## cubic SrSnNbTiO6 (space group F-43m), external pressure of 2.5 GPa
GGA-PBE results
lattice constant a: 7.972 Å
density: 5.809 g/cm³
mean distance to the nearest neighbour: 2.151 Å
shortest distance from Nb to its first shell of neighbours: 2.006 Å
longest distance from Nb to its first shell of neighbours: 2.006 Å
change in volume: -1.407 %

## orthorhombic Al4P2AsSb (space group Pmm2), -2% axial strain in the [010] direction
GGA-PBEsol results
lattice constant a: 4.028 Å
lattice constant b: 7.899 Å
lattice constant c: 5.738 Å
density: 3.334 g/cm³
mean distance to the nearest neighbour: 2.424 Å
shortest distance from Al to its first shell of neighbours: 2.389 Å

## monoclinic Ru2CoNiSi8 (space group Cm)
GGA-PBEsol results
lattice constant a: 12.45 Å
lattice constant b: 3.763 Å
lattice constant c: 6.979 Å
density: 5.549 g/cm³
mean distance to the nearest neighbour: 2.312 Å
β of the conventional cell: 94.96 °

## NaCl-type gadolinium mononitride
GGA-PBEsol results
lattice constant a: 4.925 Å
density: 9.525 g/cm³
mean distance to the nearest neighbour: 2.462 Å
shortest distance from Gd to its first shell of neighbours: 2.462 Å
longest distance from Gd to its first shell of neighbours: 2.462 Å
observed: a = 4.998 Å (rocksalt), density 9.1 g/cm³ (NaCl type)

## triclinic Li3Cr3FeO8 (space group P-1)
PBE+U results
lattice constant a: 5.890 Å
lattice constant b: 5.907 Å
lattice constant c: 5.958 Å

## rhombohedral ordered Hf0.5Ti0.5O2 (space group R-3m)
GGA-PBEsol results
lattice constant a: 3.491 Å
lattice constant c: 16.79 Å
density: 8.162 g/cm³
mean distance to the nearest neighbour: 2.088 Å
shortest distance from Hf to its first shell of neighbours: 2.150 Å
longest distance from Hf to its first shell of neighbours: 2.167 Å
observed: Hf0.5Ti0.5O2 (Pbcn): density 7.21 g/cm³

## monoclinic Sn3Ge4Te7 (space group C2/m), +3% (010) biaxial strain
r²SCAN results
lattice constant a: 19.50 Å
lattice constant b: 4.279 Å
lattice constant c: 10.99 Å
density: 6.018 g/cm³
mean distance to the nearest neighbour: 2.993 Å
shortest distance from Ge to its first shell of neighbours: 2.868 Å

## orthorhombic Ga2AlP2As (space group Imm2)
GGA-PBEsol results
lattice constant a: 3.901 Å
lattice constant b: 11.71 Å
lattice constant c: 5.520 Å
density: 3.994 g/cm³
mean distance to the nearest neighbour: 2.371 Å

## W3MoSe8 (space group P-6m2), -0.75% uniaxial strain along [1-100]
rev-vdW-DF2 results
lattice constant a: 3.286 Å
lattice constant c: 26.19 Å
density: 8.639 g/cm³
mean distance to the nearest neighbour: 2.539 Å
shortest distance from W to its first shell of neighbours: 2.541 Å
longest distance from W to its first shell of neighbours: 2.546 Å

## orthorhombic Ba2ZrTiO6 (space group Amm2), +1% (001) biaxial strain
GGA-PBEsol results
lattice constant a: 8.168 Å
lattice constant b: 5.909 Å
lattice constant c: 5.848 Å
density: 5.998 g/cm³
mean distance to the nearest neighbour: 2.130 Å
shortest distance from O to its first shell of neighbours: 1.846 Å

## barium monoferrite (BaFe2S4) (space group I4/m)
GGA-PBE results
lattice constant a: 7.757 Å
lattice constant c: 5.214 Å
density: 3.994 g/cm³
mean distance to the nearest neighbour: 2.366 Å
shortest distance from S to its first shell of neighbours: 2.204 Å
longest distance from S to its first shell of neighbours: 2.204 Å
observed: a = 7.678, c = 5.292 Å (β)

## trigonal NbWS3Se (space group P3m1)
PBE+D3(BJ) results
lattice constant a: 3.257 Å
lattice constant c: 12.11 Å
density: 6.744 g/cm³
mean distance to the nearest neighbour: 2.456 Å
shortest distance from S to its first shell of neighbours: 2.417 Å
longest distance from S to its first shell of neighbours: 2.457 Å

## hexagonal Ni3AgCuIn (space group P-6m2), external pressure of 5 GPa
GGA-PBEsol results
lattice constant a: 4.208 Å
lattice constant c: 5.035 Å
density: 9.944 g/cm³
mean distance to the nearest neighbour: 2.458 Å
shortest distance from Cu to its first shell of neighbours: 2.429 Å
longest distance from Cu to its first shell of neighbours: 2.735 Å

## tetragonal ordered Zn0.5Cd0.5O (space group P4/mmm)
GGA-PBEsol results
lattice constant a: 3.200 Å
lattice constant c: 4.513 Å
density: 7.540 g/cm³
mean distance to the nearest neighbour: 2.256 Å

## orthorhombic TiTaSi4 (space group F222)
GGA-PBE results
lattice constant a: 4.819 Å
lattice constant b: 8.335 Å
lattice constant c: 8.645 Å
density: 6.526 g/cm³
mean distance to the nearest neighbour: 2.553 Å
shortest distance from Ta to its first shell of neighbours: 2.600 Å

## hexagonal NbMoSe4 (space group P-6m2), -1.2% (0001) biaxial strain
rev-vdW-DF2 results
lattice constant a: 3.336 Å
lattice constant c: 12.95 Å
density: 6.717 g/cm³
mean distance to the nearest neighbour: 2.565 Å
shortest distance from Se to its first shell of neighbours: 2.545 Å
longest distance from Se to its first shell of neighbours: 2.586 Å

## LiRhPtBi (space group F-43m)
GGA-PBEsol results
lattice constant a: 6.391 Å
density: 13.08 g/cm³
mean distance to the nearest neighbour: 2.767 Å

## rhombohedral InBSb2 (space group R3m)
GGA-PBE results
lattice constant a: 4.154 Å
lattice constant c: 21.51 Å
density: 5.721 g/cm³
mean distance to the nearest neighbour: 2.455 Å

## tetragonal Fe7Co4Mn3 (space group P4/mmm)
GGA-PBE results
lattice constant a: 2.833 Å
lattice constant c: 19.91 Å
density: 8.225 g/cm³
mean distance to the nearest neighbour: 2.446 Å

## InGaMgO4 (space group R3m), -3% biaxial strain in the (0001) plane
GGA-PBEsol results
lattice constant a: 3.245 Å
lattice constant c: 26.04 Å
density: 5.723 g/cm³
mean distance to the nearest neighbour: 1.966 Å
shortest distance from In to its first shell of neighbours: 2.172 Å
longest distance from In to its first shell of neighbours: 2.184 Å

## tetragonal BaSrZr2O6 (space group P4/mmm)
r²SCAN results
lattice constant a: 4.178 Å
lattice constant c: 8.356 Å
density: 5.731 g/cm³
mean distance to the nearest neighbour: 2.253 Å

## rhombohedral Fe3Au3O8 (space group R32)
GGA-PBE results
remark: doubtful
lattice constant a: 7.891 Å
lattice constant c: 9.884 Å

## Mg3ZnO4 (space group Pm-3m), +2.4% uniaxial strain along [111]
GGA-PBEsol results
lattice constant a: 4.250 Å
density: 4.378 g/cm³
mean distance to the nearest neighbour: 2.125 Å
shortest distance from O to its first shell of neighbours: 2.125 Å
longest distance from O to its first shell of neighbours: 2.125 Å
mean transverse strain: -0.430 %

## orthorhombic W2MoSi6 (space group Fmmm)
GGA-PBEsol results
lattice constant a: 4.526 Å
lattice constant b: 7.820 Å
lattice constant c: 13.58 Å
density: 8.736 g/cm³
mean distance to the nearest neighbour: 2.591 Å
shortest distance from Mo to its first shell of neighbours: 2.603 Å